{"compound": "La2Ir3Ni", "space_group": "R-3m", "method": "LAK", "density of states N(E) averaged over approximately EF ± 0.4 eV [states/eV per atom]": 0.636}
{"compound": "Y5Sb3", "space_group": "P63/mcm", "method": "DFT-LDA", "density of states N(E) averaged over approximately EF ± 0.4 eV [states/eV per atom]": 0.816}
{"compound": "BaInBi4", "space_group": "F-43m", "system": "Mg-for-In substitution, substitution level 1/4", "method": "BEEF-vdW", "remark": "doubtful", "density of states N(E) averaged over approximately EF ± 0.4 eV [states/eV per atom]": 0.601}
{"compound": "Cu3Au-type CrPt3", "system": "Rh-for-Cr substitution, substitution level 1/8", "method": "r2SCAN+rVV10", "remark": "doubtful", "density of states N(E) averaged over approximately EF ± 0.4 eV [states/eV per atom]": 1.134, "spin polarization near the Fermi level [%]": 41.45, "total spin magnetic moment of the cell [μB]": 18.35, "highest spin magnetic moment among all atomic sites [μB]": 3.147}
{"compound": "Ni4AuS8", "space_group": "F-43m", "method": "r²SCAN", "density of states N(E) averaged over approximately EF ± 0.4 eV [states/eV per atom]": 0.517}
{"compound": "Zr3C2", "space_group": "R-3m", "method": "r²SCAN", "density of states N(E) averaged over approximately EF ± 0.4 eV [states/eV per atom]": 0.500}
{"compound": "Y2PTe", "space_group": "R-3m", "system": "As-for-P substitution, 25% As doping", "method": "HSE", "density of states N(E) averaged over approximately EF ± 0.4 eV [states/eV per atom]": 0.305}
{"compound": "Pd5SnSe", "space_group": "P4/mmm", "method": "r2SCAN+rVV10", "density of states N(E) averaged over approximately EF ± 0.4 eV [states/eV per atom]": 0.547}
{"compound": "Ta3B4", "space_group": "Immm", "system": "Cl-for-B substitution (9-fold site), substitution level 1/20", "method": "r²SCAN", "density of states N(E) averaged over approximately EF ± 0.4 eV [states/eV per atom]": 0.270}
{"compound": "Mg2PtGaO6", "space_group": "R3", "method": "rev-vdW-DF2", "density of states N(E) averaged over approximately EF ± 0.4 eV [states/eV per atom]": 0.441}
{"compound": "MnCoAl2", "space_group": "Fm-3m", "system": "neutral missing Co atom, supercell of 32 atoms", "method": "GGA-PBEsol", "density of states N(E) averaged over approximately EF ± 0.4 eV [states/eV per atom]": 1.063, "spin polarization near the Fermi level [%]": -66.41, "total spin magnetic moment of the cell [μB]": 13.26, "highest spin magnetic moment among all atomic sites [μB]": 1.615}
{"compound": "Ti5Ge2Si", "space_group": "Fmmm", "system": "Bi-for-Si substitution, substitution level 1/4", "method": "GGA-PBEsol", "density of states N(E) averaged over approximately EF ± 0.4 eV [states/eV per atom]": 1.038}
{"compound": "La3Rh2CuIn3", "space_group": "P31m", "system": "neutral In-on-La antisite, 27-atom cell", "method": "HSE", "density of states N(E) averaged over approximately EF ± 0.4 eV [states/eV per atom]": 0.489}
{"compound": "Rh3Zn", "space_group": "I4/mmm", "system": "neutral antisite Zn on the Rh sublattice (site 1 of 2), supercell of 32 atoms", "method": "GGA-PBEsol", "density of states N(E) averaged over approximately EF ± 0.4 eV [states/eV per atom]": 0.906}
{"compound": "Zr4GeP2", "space_group": "P21/m", "system": "neutral P vacancy, 28-atom cell", "method": "r2SCAN+SOC", "density of states N(E) averaged over approximately EF ± 0.4 eV [states/eV per atom]": 0.518}
{"compound": "CrCuAl", "space_group": "P4/nmm", "system": "neutral antisite Al on the Cu sublattice, supercell of 24 atoms", "method": "AM05", "density of states N(E) averaged over approximately EF ± 0.4 eV [states/eV per atom]": 0.514}
{"compound": "Sr2Rh2Ga3", "space_group": "C2/m", "method": "SG4", "density of states N(E) averaged over approximately EF ± 0.4 eV [states/eV per atom]": 0.463}
{"compound": "Pd7ZnAs2Te2", "space_group": "I4/mmm", "method": "MS1", "density of states N(E) averaged over approximately EF ± 0.4 eV [states/eV per atom]": 0.408}
{"compound": "GaAl5", "space_group": "P-3m1", "system": "Ge-for-Ga substitution, substitution level 1/4", "method": "r²SCAN", "density of states N(E) averaged over approximately EF ± 0.4 eV [states/eV per atom]": 0.382}
{"compound": "SrIrCuO5", "space_group": "C2/c", "system": "neutral missing O atom (site 2 of 3), supercell of 32 atoms", "method": "r²SCAN", "density of states N(E) averaged over approximately EF ± 0.4 eV [states/eV per atom]": 0.447, "spin polarization near the Fermi level [%]": -9.68, "total spin magnetic moment of the cell [μB]": 5.907, "highest spin magnetic moment among all atomic sites [μB]": 0.968}
{"compound": "MgTi2Sn", "space_group": "P4/mmm", "method": "GGA-PBEsol", "density of states N(E) averaged over approximately EF ± 0.4 eV [states/eV per atom]": 1.012, "arithmetic mean of the Voigt and Reuss shear moduli [GPa]": 57.95, "Hill-averaged Young's modulus [GPa]": 145.2, "second-order elastic constant C11 [GPa]": 143.3, "second-order elastic constant C12 [GPa]": 74.95, "second-order elastic constant C13 [GPa]": 73.96}
{"compound": "TaMoS2Te2", "system": "nanosheet", "method": "r²SCAN", "density of states N(E) averaged over approximately EF ± 0.4 eV [states/eV per atom]": 0.581}
{"compound": "WPdNi4", "space_group": "F-43m", "system": "neutral missing W atom, supercell of 24 atoms", "method": "rVV10", "density of states N(E) averaged over approximately EF ± 0.4 eV [states/eV per atom]": 1.178}
{"compound": "Ca2MnN3", "space_group": "P-1", "method": "GGA-PBEsol", "density of states N(E) averaged over approximately EF ± 0.4 eV [states/eV per atom]": 0.475, "spin polarization near the Fermi level [%]": 1.37, "highest spin magnetic moment among all atomic sites [μB]": 0.033}
{"compound": "Ca2Au2AsSb", "space_group": "P3m1", "method": "HSE", "density of states N(E) averaged over approximately EF ± 0.4 eV [states/eV per atom]": 0.042}
{"compound": "L12 PtNi3", "space_group": "Pm-3m", "method": "HISS", "density of states N(E) averaged over approximately EF ± 0.4 eV [states/eV per atom]": 0.292, "spin polarization near the Fermi level [%]": -23.12, "highest spin magnetic moment among all atomic sites [μB]": 0.954}
{"compound": "NiAs-type SnCu", "system": "In-for-Sn substitution, 12.5% In doping", "method": "r²SCAN", "density of states N(E) averaged over approximately EF ± 0.4 eV [states/eV per atom]": 0.325}
{"compound": "Mg2ScGe", "space_group": "P4/mmm", "system": "neutral antisite Mg on the Ge sublattice, supercell of 32 atoms", "method": "TM", "density of states N(E) averaged over approximately EF ± 0.4 eV [states/eV per atom]": 0.399}
{"compound": "HoMn2Si2", "space_group": "I4/mmm", "method": "r²SCAN", "density of states N(E) averaged over approximately EF ± 0.4 eV [states/eV per atom]": 0.694, "spin polarization near the Fermi level [%]": -40.98, "highest spin magnetic moment among all atomic sites [μB]": 3.880}
{"compound": "HfNb2WN2", "space_group": "P4mm", "system": "C-for-N substitution (next to 4 Hf, 1 Nb and 1 W), substitution level 1/8", "method": "GGA-PBEsol", "density of states N(E) averaged over approximately EF ± 0.4 eV [states/eV per atom]": 0.667}
{"compound": "PdCuTe4", "space_group": "P2/m", "system": "neutral missing Pd atom, supercell of 24 atoms", "method": "HSE", "remark": "doubtful: the cells may differ in a second way, such as a distortion that only some of them made, so their differences needn't come from the stated change", "density of states N(E) averaged over approximately EF ± 0.4 eV [states/eV per atom]": 0.376}
{"compound": "pentavanadium octasulfide", "space_group": "C2/m", "observed": "ordered moment = 1.5 μB (for V, neutron diffraction)", "method": "EV93", "density of states N(E) averaged over approximately EF ± 0.4 eV [states/eV per atom]": 0.638, "spin polarization near the Fermi level [%]": 16.00, "highest spin magnetic moment among all atomic sites [μB]": 1.614}